Computed values

When RuB4 (#58) (at 4 GPa) is calculated with GGA-PBEsol, the D(E) averaged from about 0.2 eV below to about 0.2 eV above E_F is 0.246 states/eV per atom.

When T′-La4Ni3O8 is calculated with GGA-PBE, the spin polarisation in the vicinity of the Fermi level is -33.56 % and the largest on-site spin moment is 0.533 Bohr magnetons.

We ran vdW-DF2 on Li3Ag (#225) and found that its elastic constant C44 is 24.54 GPa and its Voigt-Reuss-Hill Poisson ratio ν_VRH is 0.371.

We ran MACE-MPA-0 (machine-learned potential) on Ta6O (#12) (-3% biaxial strain in the (001) plane) and found that its average volume per atom is 16.2 Å^3/atom.

We ran rev-vdW-DF2 on PHF2 (#19) (-1% biaxial strain in the (001) plane) and found that its elastic strain energy is 0.230 meV/atom and its half-trace of the in-plane stress tensor (compression negative) is -0.239 GPa.

In the lab, InTlSe2 (I4/mcm) shows a = 8.064, c = 6.833 Å (diffraction) and a density of 7.18 g/cm³ (tetragonal, single crystal, 293 K). When InTlSe2 (#140) is calculated with LDA, the a is 7.558 Å, the unit cell dimension c is 6.925 Å, the density is 8.012 g/cm^3, the avg. NN distance r_NN is 2.856 Å, the min. In–1NN distance is 3.233 Å and the distance from In to its farthest first-shell neighbor is 3.779 Å.

Experimentally, InSe (R3m) has a = 4.005, c = 24.96 Å (rhombohedral, X-ray diffraction) and a density of 5.53 g/cm³ (rhombohedral). When γ-InSe is calculated with PBE+D3(BJ), the a is 4.037 Å, the unit cell dimension c is 24.91 Å, the density is 5.492 g/cm^3, the avg. NN distance r_NN is 2.661 Å, the min. In–1NN distance is 2.660 Å and the distance from In to its farthest first-shell neighbor is 2.793 Å.

We ran GGA-PBEsol on Si2N2O (Cmc21) (at 20 GPa) and found that its distance from O to its farthest first-shell neighbor is 1.619 Å and its volume change is -17.23 %.

When PtSiCSn (#160) (at 16 GPa) is calculated with r2SCAN+rVV10, the softest optical mode frequency at q = 0 (negative if unstable) is 97.04 cm-1.

When a sheet of WMoS2Te2 (+2% biaxial strain in its plane) is calculated with GGA-PBE, the avg. NN distance r_NN is 2.543 Å, the height difference Δz between the highest and lowest atoms is 3.784 Å, the min. W–1NN distance is 2.393 Å and the distance from W to its farthest first-shell neighbor is 2.870 Å.

When HfSi3C2Ge2 (#6) is calculated with GFN1-xTB (tight binding), the average volume per atom is 16.8 Å^3/atom.

When B2S2Te (#109) is calculated with GGA-PBE, the softest optical mode frequency at q = 0 (negative if unstable) is 90.36 cm-1, the average high-frequency dielectric constant is 8.277 and the polarization-averaged long-wavelength refractive index is 2.877.

We ran GW (G0W0 from PBEsol) on HfZr3O8 (#115) (+1.5% biaxial strain in the (001) plane) and found that its calculated bandgap is 5.45 eV.

We ran GGA-PBEsol on BaSnHf2O6 (#123) (at 10 GPa) (remark: doubtful) and found that its CBM effective mass is 0.82 m0.

We ran GGA-PBEsol on a sheet of MoS2 (+1% biaxial strain in its plane) and found that its elastic strain energy is 2.351 meV/atom and its avg. in-plane σ_2D (tension > 0) is 1.425 N/m.

We ran GGA-PBEsol on Pb2GeS3 (#164) and found that its a is 4.025 Å, its unit cell dimension c is 9.967 Å, its density is 6.924 g/cm^3, its avg. NN distance r_NN is 2.825 Å, its min. Ge–1NN distance is 2.728 Å and its distance from Ge to its farthest first-shell neighbor is 2.728 Å.

When In3Cu5O4 (#8) (at 3 GPa) is calculated with MACE-MPA-0 (machine-learned potential), the average volume per atom is 15.7 Å^3/atom.

When Li2PbMgP2O8 (P-3) is calculated with revPBE+D3(BJ) (remark: doubtful), the hole effective mass (harmonic mean over directions) is 4.392 m0.

When Ta2W2C3N (#42) (-4.5% biaxial strain in the (001) plane) is calculated with GGA-PBE, the a is 5.477 Å, the lattice constant b is 5.659 Å, the unit cell dimension c is 10.57 Å, the density is 15.80 g/cm^3, the avg. NN distance r_NN is 2.158 Å and the min. N–1NN distance is 2.168 Å.

We ran LDA on FeNbSe4 (#187) (+1.2% biaxial strain in the (0001) plane) and found that its net spin moment is 0.25 Bohr magnetons per atom.

When BaC2 (#139) (on the lattice of SrC2) is calculated with GW (G0W0 from PBE), the calculated bandgap is 2.52 eV.

We ran GGA-PBE on Cd2AsBr (#156) and found that its average volume per atom is 33.4 Å^3/atom.

We ran LDA on cubic CaSnO3 and found that its CBM effective mass is 0.22 m0.

We ran GGA-PBEsol on Sr2ZrSnO6 (#225) and found that its average volume per atom is 13.7 Å^3/atom.